At the DFT-PBEsol level, the (100) surface of PtPdSi (I-4m2) (8.1 Å film) (remark: doubtful) shows an average DOS within approximately ±0.2 eV of the Fermi level of 0.419 states/eV per atom.
According to DFT-PBE, the (11-20) surface of NiCuAl (P3m1) (6.6 Å film) has an average DOS within approximately ±0.2 eV of the Fermi level of 0.774 states/eV per atom.
According to DFT-PBE, Li2Si (#166) has an average DOS within approximately ±0.4 eV of the Fermi level of 0.190 states/eV per atom.
At the DFT-PBEsol level, NiPdSi2(001) (#4) (t_film = 9.3 Å) shows a surface energy per unit area of 0.85 J m⁻².
According to DFT (LDA), a (11-20) film of CaMg2Bi2 (about 10 Å thick, with As for the outermost Bi) has an electron affinity of 3.53 eV.
According to DFT-PBE, a (100) surface slab of Ta6C5Si (around 10 Å thick, {110} surface in the parent cubic setting) has an average DOS within approximately ±0.2 eV of the Fermi level of 0.375 states/eV per atom.
At the vdW-DF-cx level, BiAlV(0001) (#151) (t_film = 12.1 Å) (remark: doubtful) shows an average DOS within approximately ±0.2 eV of the Fermi level of 0.697 states/eV per atom, a degree of spin polarisation around EF of -14.45 % and a largest on-site spin moment of 1.755 μB.
According to PET-OMat-S (machine-learned potential), Ta3Mo3N4 (P4mm) has a formation energy of -0.76 eV/atom.
According to AM05, HfTa2C3 (Immm) has an average DOS within approximately ±0.4 eV of the Fermi level of 0.264 states/eV per atom.
At the DFT (LDA) level, GaInSb2(11-20) (#156) (t_film = 9.1 Å) shows an ionization potential (IP) of 4.98 eV.
At the DFT-PBE level, Sr2SeS (#123) shows a calculated VBM–CBM gap of 2.39 eV.
According to DFT-PBEsol, Cd5S4Te(11-20) (#160) (t_film = 6.3 Å) has an average nearest-neighbor distance ⟨dNN⟩ of 2.506 angstrom, a slab thickness between the outermost nuclei of 5.156 angstrom and a shortest interatomic distance d_min of 2.452 angstrom.
At the PET-OMat-S (machine-learned potential) level, a tin-on-indium substitution in AlInAsSb (#160) (sublattice concentration 1/7) shows a ΔE_sub of 0.53 eV.
At the DFT-r2SCAN level, PtNi5Si3 (#38) (remark: doubtful: it includes the strain energy of another functional's geometry) shows an energy relative to the composition-weighted average of Pt2Si and Ni2Si in their P-62m forms of 22.94 meV per atom.
According to MACE-MPA-0 (machine-learned potential), a nickel-on-iron substitution (site 2 of 2) in PdPtFe6 (#123) (sublattice concentration 1/24) has a ΔE_sub of -0.29 eV.
At the DFT-HSE06 level, a (110) film of AlP (about 8 Å thick, with As for the outermost P) shows an ionization potential (IP) of 5.95 eV.
At the DFT-PBEsol level, V substituting for Mo (site 1 of 3) in Mo5B6 (Cmmm) (20% V) shows an average DOS within approximately ±0.4 eV of the Fermi level of 0.411 states/eV per atom.
According to PET-OMAD-S (machine-learned potential), Zn2CdMgS4(11-20) (#156) (t_film = 7.8 Å) has a surface energy per unit area of 0.43 J m⁻².
At the PBE+D3(BJ) level, a 2D slab of stage-2 LiC12 (number of layers: 1) shows a N(EF) of 0.190 states/eV per atom.
According to WC, Na3As-type trisodium antimonide(0001) (t_film = 9.5 Å) (remark: doubtful: it includes the strain energy of another functional's geometry) has a surface energy per unit area of 0.28 J m⁻².
According to MACE-MPA-0 (machine-learned potential), TlLi2NaTe3 (#123) has a Hill-averaged shear modulus GH of 8.69 GPa, a Hill-averaged Young's modulus of 23.39 GPa and an ω_max(Γ) of the simulation cell of 161.5 cm-1.
At the optB88-vdW level, Nb4Na2O11 (#12) shows a calculated largest energy gap near the Fermi level of 2.679 eV and a calculated highest occupied to lowest unoccupied eigenvalue gap of 2.679 eV. In the lab, Nb4Na2O11 (C2/c) shows a band gap of 3.6 eV (powder).
At the SevenNet-l3i5+D3(BJ) (machine-learned potential) level, a neutral Ge vacancy in GeSi2N4 (P21/m) (28-atom cell, from the pure elements) shows a ΔEf of 8.96 eV.
At the PBE+D4 level, GaBP2 (P3m1) shows a calculated direct band gap of 1.034 eV.
According to DFT-PBEsol, the (100) face of platinum dialuminide (PtAl2) (#140) (t_film = 6.1 Å) has a workfunction of 3.85 eV.
According to DFT-PBEsol, a neutral gallium vacancy defect in AlGaAs2 (#10) (simulation box of 32 atoms) has a mean radial displacement of the defect's first coordination shell (positive outward) of -0.023 angstrom and a largest host-atom relaxation distance of 0.677 angstrom.
At the DFT-PBEsol level, a (0001) surface slab of tantalum digermanide (TaGe2) (slab thickness of about 9 Å) shows a workfunction of 4.41 eV.
According to DFT-PBEsol, CdPbSe2(11-20) (#166) (t_film = 6.2 Å) has an average nearest-neighbor distance ⟨dNN⟩ of 2.711 angstrom, a slab thickness between the outermost nuclei of 4.258 angstrom and a shortest interatomic distance d_min of 2.580 angstrom.
At the DFT-r2SCAN level, Ti2SiGe (#10) ((001) biaxial strain ε∥ = +1.5%, ordered-cell indexing) shows an average DOS within approximately ±0.4 eV of the Fermi level of 0.563 states/eV per atom.
According to PET-OMat-S (machine-learned potential), a neutral zirconium vacancy defect in ZrV (#221) (32-atom cell, Zr-rich growth conditions) has a ΔEf of 2.63 eV.
According to vdW-DF-cx, ZrWO4 (Pc) has an average DOS within approximately ±0.4 eV of the Fermi level of 0.351 states/eV per atom.
At the DFT-HSE06 level, theta-aluminum(III) oxide(100) (t_film = 5.8 Å) shows an ionization potential (IP) of 8.26 eV.